First-principles data

Q: What does PBEsol+SOC give for rhombohedral CsUF6 (R-3)?
A: The largest spin moment on one atom is 0.839 μB and the largest orbital moment on one atom, in size is 0.943 μB.

Task: estimate the DFT-r2SCAN result for weberite-type Gd3NbO7 (C222_1) (shear strain of +1.5% between the [010] and [100] directions).
Answer: largest spin moment on one atom 6.750 μB

Q: What does DFT-PBEsol give for trigonal HfTiBr6 (P-31m) (remark: doubtful: the k-mesh, or the interpolation on it, may be too coarse)?
A: The largest spin moment on one atom is 0.460 μB.

Task: estimate the DFT-PBEsol result for tetragonal CeAg2In (P4_2/mmc).
Answer: largest spin moment on one atom 0.794 μB and energy relative to the Fm-3m order 229.8 meV/atom
In experiments on CeAg2In (L21 type (Heusler), Fm-3m), the ordered moment is 0.97 μB (for Ce, 2.2 K, neutron diffraction).

Q: What does DFT-r2SCAN give for MgNiSn2O6 (R3) (spins ferromagnetic)?
A: The largest spin moment on one atom is 1.693 μB.

Task: estimate the DFT-r2SCAN result for monoclinic MnSbS2Br (C2/m) ((001) plane strained biaxially by -3%).
Answer: largest spin moment on one atom 4.473 μB, energy relative to the unstrained cell 12.69 meV/atom and mean in-plane stress, positive in tension -2.956 GPa

Task: estimate the LDA+U result for Rb2NaFeBr6 (Immm) (spins up-up-down).
Answer: largest spin moment on one atom 3.981 μB and energy relative to the parallel start -17.90 meV per Fe atom

Q: What does DFT-HSE06 give for trigonal CsScMnBr6 (P312)?
A: The largest spin moment on one atom is 4.572 μB.

Q: What does DFT-PBEsol give for tetragonal K2BaIrO4 (I-4m2) ((001) plane strained biaxially by -1%)?
A: The largest spin moment on one atom is 1.099 μB and the mean in-plane stress, positive in tension is -2.006 GPa.

Q: What does mBEEF give for Ag2MnSiSe4 (I-4) (on the lattice of Na2MnSiSe4)?
A: The largest spin moment on one atom is 4.461 μB.

Q: What does DFT-r2SCAN give for tetragonal Mg4VO5 (I4/m) (UUD spin structure)?
A: The largest spin moment on one atom is 2.502 μB and the energy relative to the parallel start is -36.01 meV per V atom.

Q: What does DFT-r2SCAN give for monoclinic MgV2P2O10 (C2/m) (uniaxially strained by +2% along [010], zero transverse strain)?
A: The largest spin moment on one atom is 1.049 μB, the energy relative to the unstrained cell is 3.671 meV/atom and the uniaxial stress, positive in tension is 5.434 GPa.

Task: estimate the MS-PBEl result for rhombohedral KGdO2 (R-3m).
Answer: largest spin moment on one atom 6.816 μB

Q: What does mBEEF give for NiWO4 (P2/c) (+4.5% uniaxial strain along [010], other dimensions held)?
A: The largest spin moment on one atom is 1.695 μB.
In experiments on unstrained NiWO4 (P2/c), the ordered moment is 2.25 μB (single crystal, for Ni, single-crystal neutron diffraction).

Task: estimate the DFT-HSE06 result for trigonal SrMnF6 (P312).
Answer: largest spin moment on one atom 2.875 μB

Task: estimate the HSE06+D3(BJ) result for orthorhombic CuSiO3 (Pmma) (remark: not the ground state).
Answer: largest spin moment on one atom 0.752 μB

Task: estimate the r2SCAN+SOC result for CuSO4 (I-4) (on the lattice of AgSO4).
Answer: largest spin moment on one atom 0.701 μB and largest orbital moment on one atom, in size 0.094 μB
Experimentally, unstrained CuSO4 (Pnma) has an ordered moment of 1 μB (for Cu, roughly, by neutron diffraction).

Task: estimate the LAK result for rhombohedral FeBr3 (R-3).
Answer: largest spin moment on one atom 3.939 μB
When FeBr3 (R-3) is measured, the ordered moment is 4.9 μB (single crystal, for Fe, 4.8 K, single-crystal neutron diffraction).

Q: What does WC give for rhombohedral HoCsSe2 (R-3m)?
A: The largest spin moment on one atom is 3.734 μB.

Task: estimate the DFT-HSE06 result for MnBeSeTe (P3m1).
Answer: largest spin moment on one atom 4.510 μB

Q: What does vdW-DF-cx give for rhombohedral MnAl2SnO6 (R3)?
A: The largest spin moment on one atom is 4.445 μB.

Task: estimate the DFT-PBEsol result for trigonal BaMnOsO6 (P312) ((0001) plane strained biaxially by -4.5%) (remark: doubtful).
Answer: largest spin moment on one atom 2.381 μB, energy relative to the unstrained cell 29.65 meV/atom and mean in-plane stress, positive in tension -10.05 GPa

Q: What does DFT-r2SCAN give for orthorhombic CoPd5 (Cmmm) (P = 5 GPa)?
A: The largest spin moment on one atom is 2.325 μB.

Q: What does DFT-HSE06 give for NaBaVF6 (P312) (-0.5% biaxial strain in the (0001) plane)?
A: The largest spin moment on one atom is 1.869 μB, the energy relative to the unstrained cell is 0.235 meV/atom and the mean in-plane stress, positive in tension is -0.327 GPa.